Compound  Symmetry  Method  Remark  net spin moment [Bohr magnetons per atom]  experimental value
diyttrium carbide electride  -  HSEsol  -  0.12  -
Gd2CuO4 (gadolinium cuprate)  I4/mmm, No. 139  revPBE+D3  in its own antiferromagnetic order  0.00  -
GdB6 (gadolinium hexaboride)  Pm-3m, No. 221  optB88-vdW  in its own antiferromagnetic order  0.00  -
Ba4Ru3O10  Cmce  DFT (PBE)  in its own antiferromagnetic order  0.00  -
Heusler Co2TiSn  Fm-3m  vdW-DF-cx  -  0.50  saturation moment per atom 0.49 μB
LuCo3  R-3m  DFT (PBE)  -  0.92  -
Bi2MnTe4 (manganese bismuth telluride)  R-3m, No. 166  LAK  -  0.71  -
β-dimolybdenum nitride  -  optB86b-vdW  -  0.00  -
Tb3Fe5O12 garnet  -  BLYP  4f moments left out  0.25  saturation moment per atom 0.91 μB (garnet, 0 K)
tetragonal pentamolybdenum trisilicide  I4/mcm, No. 140  vdW-DF2  -  0.00  -
inverse spinel iron(II,III) oxide  -  PBE0  -  0.57  saturation moment per atom 0.586 μB (magnetite, 0 K)
pyrite-type manganese diselenide  Pa-3, No. 205  r2SCAN0  in its own antiferromagnetic order  0.00  MnSe2 (P-3m1): saturation moment per atom 1.3 μB (monolayer, film, approximate, MBE-grown on GaSe-seeded GaAs)
In2Eu3P4  Pnnm, No. 58  RPBE  -  2.33  -
tetragonal dimanganese boride  I4/mcm, No. 140  r2SCAN0  -  2.47  -
kagome iron germanide  -  HSE06+D3  -  1.30  FeGe (B20, P213): saturation moment per atom 0.5 μB (bulk, field-saturated helimagnet)
corundum-type Nb2Co4O9  -  r2SCAN+D4  in its own antiferromagnetic order  0.00  -
hcp cobalt  -  r2SCAN+D3  -  1.74  saturation moment per atom 1.7 μB (hcp)
BiPdGd  F-43m, No. 216  vdW-DF3-opt2  in its own antiferromagnetic order  0.00  -
marcasite chromium diantimonide  -  revPBE  in its own antiferromagnetic order  0.00  CrSb2 (I4/mcm): saturation moment per atom 0.4 μB (saturation moment)
layered VLiO2  R-3m, No. 166  revPBE+D3  in its own antiferromagnetic order  0.00  -
BaMnO3  P63mc  DFT (PBEsol)  in its own antiferromagnetic order  0.00  -
Cu2O(SO4)  C2/m  PBE0  in its own antiferromagnetic order  0.00  CuS0.5O2.5 (alloy, C2/m): saturation moment per atom 0.0575 μB (along b, 1.5 K, neutron diffraction)
L12-ordered IrMn3  -  r2SCAN+D3  -  0.92  -
In3Ce  Pm-3m, No. 221  B3LYP  in its own antiferromagnetic order  0.00  -
BaFe2Se3  Pnma  MS2  in its own antiferromagnetic order  0.00  -
PtGd  Pnma, No. 62  vdW-DF3-opt2  -  3.56  saturation moment per atom 3.35 μB (polycrystal, 4.2 K, spontaneous magnetization)
MgCu2-type Pt2Tm  -  r2SCAN meta-GGA  4f moments left out  0.00  -
CrLiGe2O6  P2_1/c, No. 14  PBE+D3  in its own antiferromagnetic order  0.00  -
CuAl2-type NiZr2  -  r2SCANh  -  0.00  -
CdI2-type cobalt(II) iodide  -  r2SCAN meta-GGA  in its own antiferromagnetic order  0.00  -
CaCu5-type LaNi5  P6/mmm  vdW-DF3-opt2  -  0.22  -
In5CoCe  P4/mmm, No. 123  optB86b-vdW  -  0.13  -